With r2SCAN, we obtain for SnGe2 (P-3m1) (remark: doubtful: two programs disagree under PBEsol; metallic, and in good metals electrons carry most of the heat; the lattice part leaves out scattering by electrons, so may be too high) a direction-averaged lattice contribution to the thermal conductivity at 300 K of 23.24 W/(m·K), a lattice thermal conductivity κ⊥ (normal to c) at 300 K of 24.29 W/(m·K), a κL along the c axis at 300 K of 21.13 W/(m·K) and an isotopically pure lattice thermal conductivity κ_pure at 300 K, averaged over x, y and z of 25.33 W/(m·K).
Calculations on Sc2Cu3In2 (R-3m) with HSE12s yield a volume of 18.8 A^3/atom.
Calculations on In2Al3N5 (R-3m) (ε_[11-20] = +1%, uniaxial) with PBEsol yield a volume of 10.0 A^3/atom.
With r2SCAN, we obtain for Pd3Cu2Ge (Cmmm) a N(E) within ~0.2 eV of EF of 0.258 states/eV per atom.
Calculations on Cs2GeCl2Br2 (I4/mmm) with LDA yield an electron effective mass of 0.26 mₑ.
With BLYP, we obtain for Cu2ZnI4 (I-42m) a computed electronic band gap of 1.34 eV. Experimentally, Cu2ZnI4 (I-42m) has a band gap of 3.1 eV (film, optical absorption).
Calculations on ZrPdCuSn (F-43m) with HSE12s yield a frequency of the lowest Γ-point optical mode (negative values denote imaginary frequencies) of 114.2 cm⁻¹.
Calculations on ferroelectric LN (R3c) (sheared by +2.4% between the [0001] and [1-100] axes) with HISS yield a computed Eg (direct) of 5.793 eV. Measurements on unstrained LiNbO3 (R3c) find a smallest direct gap of 4.3 eV (single crystal, 298 K, direct transition).
Calculations on TaMoRu3Rh3 (P-6m2) with rev-vdW-DF2 yield a volume of 14.2 A^3/atom.
Calculations on B5N4P (Imm2) with PBEsol yield a volume of 6.9 A^3/atom.
With PBEsol, we obtain for CaHfF6 (C2/m) a mean bond length between the Hf site and its 6 nearest neighbours of 2.001 Å.
Calculations on Mg3Mn3Se4Te2 (P3m1) (+3% (0001) biaxial strain, out-of-plane dimension fixed) with AM05+U (remark: not the ground state) yield a net magnetic moment μ of 1.25 μB/atom.
With RPA@r2SCAN, we obtain for Mo2RuNi (P4/mmm) a heat of formation of 0.01 eV/atom.
Calculations on La2CCl (R-3m) with PBEsol yield a heat of formation of -1.08 eV/atom.
Calculations on CaCu2Se2 (C2/m) with PET-MAD-S 1.6 (machine-learned potential) yield a volume of 19.6 A^3/atom.
Calculations on SnTeS4 (P2/m) with r2SCAN+rVV10 yield a volume of 23.9 A^3/atom.
With AM05, we obtain for W3Cr (Fm-3m) (remark: doubtful) an average vF of 3.914 10⁵ m/s.
With PET-MAD-S 1.6 (machine-learned potential), we obtain for Ta3NbW4 (Cmmm) (remark: without LO-TO splitting) a highest Γ-point phonon frequency of 198 cm⁻¹.
With HSE06, we obtain for BSi2As (I-42d) (P = 4.5 GPa) (remark: without LO-TO splitting) a highest Γ-point phonon frequency of 807 cm⁻¹.
With HSE06, we obtain for vacancy-ordered double perovskite cesium hexabromotitanate a computed electronic band gap of 2.85 eV. Experiment gives it a band gap of 1.8 eV (quasi-direct).
With vdW-DF-C09, we obtain for NbCuZn2 (P4/mmm) a computed electronic band gap of 0.00 eV.
With r2SCAN, we obtain for InAl3As4 (Pmm2) (remark: without LO-TO splitting) a highest Γ-point phonon frequency of 378 cm⁻¹.
With PBEsol, we obtain for Heusler TaNi2Al an elastic constant C44 of 93.82 GPa, a ν_VRH of 0.368, a speed of sound (longitudinal, polycrystalline) of 5.285 km/s, a shear sound speed (polycrystalline) of 2.418 km/s and a θD from elastic constants of 345.4 K. In experiments on TaNi2Al (Fm-3m), the Debye temperature is 299 K (calorimetric, low-temperature specific heat).
With r2SCANh, we obtain for EuOH (R-3m) a net magnetic moment μ of 2.00 μB/atom.
Calculations on Gd3ScN (Pm-3m) with HSE06 yield an elastic constant C44 of 49.87 GPa, a largest atomic spin magnetic moment of 7.226 μB, a ν_VRH of 0.272, a speed of sound (longitudinal, polycrystalline) of 4.076 km/s, a shear sound speed (polycrystalline) of 2.280 km/s and a θD from elastic constants of 258.9 K.
With PBEsol, we obtain for Mn3Si2Al (Cmmm) (lattice parameters set to Mn3Ga2Al values) a net magnetic moment μ of 1.00 μB/atom.
With r2SCAN, we obtain for Ba2InO3Br (P4/nmm) ((001) plane strained biaxially by +1%) (remark: without LO-TO splitting) a highest Γ-point phonon frequency of 583 cm⁻¹.
With LDA, we obtain for β-titanium(III) bromide (P63/mcm) (P = 3 GPa) a largest atomic spin magnetic moment of 0.000 μB.
With PET-OMat-S (machine-learned potential), we obtain for Nb4GeSn3 (P-43m) a frequency of the lowest Γ-point optical mode (negative values denote imaginary frequencies) of -63.18 cm⁻¹.
With PBEsol, we obtain for Li3BiTe4 (Cmmm) a volume of 25.5 A^3/atom.
With PBEsol, we obtain for Be2CuGaSe4 (I-42m) a heat of formation of -0.61 eV/atom.
Calculations on MgYZn2In (I-4m2) with r2SCAN (remark: without LO-TO splitting) yield a highest Γ-point phonon frequency of 260 cm⁻¹.